DFT results

rhombohedral BaCN2 (R-3m, #166), biaxially strained by -0.5% in the (0001) plane / G0W0+BSE / binding energy of the first direct exciton 1.174 eV / energy of the lowest optically active exciton 4.636 eV / 589 nm refractive index with excitonic contributions included 1.881
Rb2CuF5 (P4/mmm) / HSE06 (remark: not the ground state) / lowest ω_opt(Γ) (< 0 if imaginary) 62.90 1/cm
cubic LiTaIrAl (F-43m, #216), pressure: 4 GPa / GGA-PBEsol / ε_s 32.3
tetragonal AgCl (P4_2/mnm, #136) / GGA-PBEsol / lattice parameter along the a axis 7.057 angstrom / lattice parameter c 4.280 angstrom / mass density 4.467 g cm⁻³ / average nearest-neighbour interatomic distance 2.506 angstrom / average bond length from Cl to its 4 closest atoms 2.556 angstrom; vs measured: AgCl (Fm-3m): density = 5.56 g/cm³ (single crystal, 293 K)
cubic BaZrO3 (Pm-3m, #221) / PET-MAD-S 1.6 (machine-learned potential) / atomic volume 14.8 Å³ per atom; vs measured: volume = 14.73 Å³/atom (diffraction)
orthorhombic Sc3Sb2Se (Immm, #71), -1.2% axial strain in the [100] direction / r²SCAN / lattice parameter along the a axis 4.000 angstrom / unit cell dimension b 5.776 angstrom / lattice parameter c 12.28 angstrom / mass density 5.354 g cm⁻³ / average nearest-neighbour interatomic distance 2.840 angstrom / minimum first-shell distance around Se 2.796 angstrom
triclinic V2O5 (P-1, #2), pressure: 12 GPa / r²SCAN / d_max from O to its first coordination shell 2.008 angstrom / relative change in volume ΔV/V_0 -14.77 %
cubic ScAgZnAl (F-43m, #216), biaxially strained by +2% in the (001) plane / r2SCAN+rVV10 / mean carrier speed at the Fermi energy 8.164 10⁵ m/s
cubic La3CoSn (Pm-3m, #221), biaxially strained by +0.8% in the (111) plane / r²SCAN / lowest ω_opt(Γ) (< 0 if imaginary) 59.42 1/cm
tetragonal ordered InTe0.5Se0.5 (P4mm, #99) / optB88-vdW / elastic tensor component C13 24.81 GPa / elastic tensor component C33 33.27 GPa / elastic tensor component C44 9.87 GPa / Poisson's ratio (Hill) 0.332 / isotropic aggregate V_P 2.949 km s⁻¹ / transverse wave speed c_T in a polycrystalline solid 1.480 km s⁻¹
BaPtO3 (Cmcm) / HSE06 / calculated bandgap 2.38 eV
CrB-type NbB, biaxially strained by +0.8% in the (001) plane / HSE06 (remark: without LO-TO splitting) / top zone-centre optical mode 620 1/cm
hexagonal YPd2Al (P6_3/mmc, #194), [11-20], [1-100] shear strain component = +2.25% / r²SCAN / average nearest-neighbour interatomic distance 2.674 angstrom / minimum first-shell distance around Al 2.582 angstrom / d_max from Al to its first coordination shell 2.637 angstrom
Zr2NbRuN4 (Pmm2) / GGA-PBEsol / bulk modulus B_0 234 GPa
tetragonal Cs2ZnCl2Br2 (I4/mmm, #139) / GGA-PBEsol / elastic tensor component C33 29.98 GPa / elastic tensor component C44 2.94 GPa / Poisson's ratio (Hill) 0.322 / isotropic aggregate V_P 2.513 km s⁻¹ / transverse wave speed c_T in a polycrystalline solid 1.287 km s⁻¹ / θ_D from elastic constants 135.2 K
tetragonal BaLa2Hg3 (P4/mmm, #123) / PET-OMAD-S (machine-learned potential) / elastic tensor component C44 19.71 GPa / Poisson's ratio (Hill) 0.372 / isotropic aggregate V_P 2.541 km s⁻¹ / transverse wave speed c_T in a polycrystalline solid 1.147 km s⁻¹ / θ_D from elastic constants 123.8 K